First-principles data

shandite Ni3Sn2S2 (-0.5% isotropic strain within the (10-10) plane) was studied in PBEsol, where its c equals 12.97 Å, its mass density equals 7.208 g/cc, its mean nearest-neighbor separation equals 2.310 Å, its minimum first-shell distance around Sn equals 2.667 Å, its longest center-to-vertex distance in the Sn coordination polyhedron equals 2.834 Å and its strain perpendicular to the (10-10) plane equals 0.503 %. When unstrained Ni3Sn2S2 (R-3m) is measured, a = 5.461, c = 13.188 Å. When unstrained Ni3Sn2S2 (rhombohedral, R-3m) is measured, the density is 6.97 g/cm³ (calculated from X-ray cell).